1. 211 MAX phase AlHf2C: DFT (PBEsol) density of states within about 0.2 eV of the Fermi level 0.301 states/eV per atom, shear modulus (Hill average) 111.8 GPa, Young's modulus (Hill average) 266.2 GPa, elastic constant C11 304.6 GPa, elastic constant C12 68.15 GPa, elastic constant C13 70.31 GPa
2. monoclinic gallium tantalate (GaTaO4) (C2/m), (110) facet, 7.2 Å thick: SCAN calculated band gap 4.24 eV [lab value: bulk GaTaO4 (P2/c): band gap 4.61 eV (powder, diffuse reflectance)]
3. Ba2LaTi2O7 (I4/mmm), neutral O vacancy (site 3 of 3), 24-atom cell, from the pure elements: DFT (PBEsol) defect formation energy 5.84 eV
4. NbW3Mo2 (P4/mmm): DFT (r2SCAN) density of states within about 0.2 eV of the Fermi level 0.445 states/eV per atom